DFT results

Sb2Te3 (space group P-3m1)
functional: HSE06+D3
calculated energy band gap: 0.60 eV
observed: Sb2Te3 (R-3m): band gap = 0.28 eV

trigonal RbMgCrBr6 (rubidium magnesium chromium bromide) (space group #149)
functional: HSE06
calculated energy band gap: 3.27 eV

monoclinic C4H6 (space group #12), under biaxial strain of -1.5% in the (001) plane
functional: r2SCAN+D3(BJ)
calculated energy band gap: 5.20 eV

rhombohedral GaCoF6 (gallium cobalt fluoride) (space group #148)
functional: PBEsol
calculated energy band gap: 0.00 eV

tetragonal Fe2NiB (iron nickel boride) (space group #82), +1% axial strain in the [001] direction
functional: HSE06
calculated energy band gap: 0.00 eV

tetragonal intermetallic CoNi5Cu4 (space group #123)
functional: MS1
calculated energy band gap: 0.00 eV

tetragonal SnPb9Si2 (tin lead silicide) (space group #115)
functional: r2SCAN
calculated energy band gap: 0.00 eV

tetragonal KCu2PO4 (space group #121)
functional: LC-ωPBE
calculated energy band gap: 8.04 eV

brookite TiO2 (space group Pbca), +1.5% uniaxial strain along [100]
functional: r2SCAN
calculated energy band gap: 2.65 eV
observed: unstrained TiO2 (brookite, Pbca): band gap = 3.2 eV

tetragonal Sn2Pb2SeTe3 (space group #139)
functional: TM
calculated energy band gap: 0.00 eV

Ta3NbRu4 (space group I4/mmm), +1.6% uniaxial strain along [110]
functional: HSE06
calculated energy band gap: 0.00 eV

triclinic C6H6N4O2 (space group #2), under biaxial strain of -3% in the (001) plane
functional: HISS
calculated energy band gap: 4.55 eV

orthorhombic In2GaP3 (indium gallium phosphide) (space group #71), fixed In2GaAs3 cell
functional: MS-PBEl
calculated energy band gap: 0.00 eV

Ga5Sb2AsSe3 (space group Pmm2)
functional: HISS
calculated energy band gap: 1.22 eV

monoclinic Ag4Fe2Sn2Se7S (space group #6)
functional: PBEsol+DMFT
calculated energy band gap: 0.24 eV

orthorhombic PbH3BrClF (space group #62)
functional: HSE06+D3(BJ)
calculated energy band gap: 3.99 eV

monoclinic intermetallic Sc2Au2In3 (space group #12)
functional: LDA
calculated energy band gap: 0.00 eV

trigonal Pb3SrTa2O9 (lead strontium tantalum oxide) (space group #164)
functional: GW (G₀W₀@r2SCAN)
calculated energy band gap: 3.41 eV

tetragonal Hg3S2Se (space group #115), P-4m2 site ordering, fraction of unlike pairs = 44%
functional: revPBE0
calculated energy band gap: 0.79 eV

cubic AgCr4MnSe8 (silver chromium manganese selenide) (space group #216), under biaxial strain of -0.8% in the (001) plane
functional: HSE06
calculated energy band gap: 0.00 eV

tetragonal intermetallic Sc3HfAg4 (space group #139), I4/mmm site ordering, fraction of unlike pairs = 50%
functional: r2SCAN+SOC
calculated energy band gap: 0.00 eV

cubic intermetallic Fe2MnPd (space group #225), under 10 GPa
functional: HSE06
calculated energy band gap: 0.00 eV

merenskyite (palladium ditelluride), under biaxial strain of +1.5% in the (10-10) plane
functional: r2SCAN
calculated energy band gap: 0.00 eV
observed: unstrained PdTe2 (C6, P-3m1): band gap = 0 eV (a metal, no gap)

triclinic C9H8BrNO2 (space group #2), under 6 GPa
functional: r2SCAN+D4
calculated energy band gap: 1.53 eV

cubic Gd3SnN (gadolinium tin nitride) (space group #221)
functional: HSE06
calculated energy band gap: 0.00 eV

orthorhombic intermetallic Au4Mg3 (space group #71), fixed Au4Ag3 cell
functional: r2SCAN
calculated energy band gap: 0.00 eV

monoclinic CrTa4NbC6 (chromium tantalum niobium carbide) (space group #10)
functional: HSE06
calculated energy band gap: 0.00 eV

rhombohedral TiNBr (titanium nitride bromide) (space group #166), under biaxial strain of +1.5% in the (0001) plane
functional: GW (G₀W₀@HSE06)
calculated energy band gap: 1.88 eV

trigonal Ga6P2AsSb3 (space group #156), (0001) plane strained biaxially by +2%, remaining dimensions unchanged
functional: r2SCAN
calculated energy band gap: 0.00 eV

tetragonal intermetallic CrAg3 (space group #139)
functional: HSE06
calculated energy band gap: 0.00 eV

trirutile-type magnesium tantalate, (001) plane strained biaxially by -4.5%, remaining dimensions unchanged
functional: DSH
calculated energy band gap: 5.69 eV
observed: unstrained MgTa2O6 (P42/mnm): band gap = 4.28 eV (absorption edge in optical transmission)

Nb5MnAu4 (space group P4/mmm)
functional: HSE06
calculated energy band gap: 0.00 eV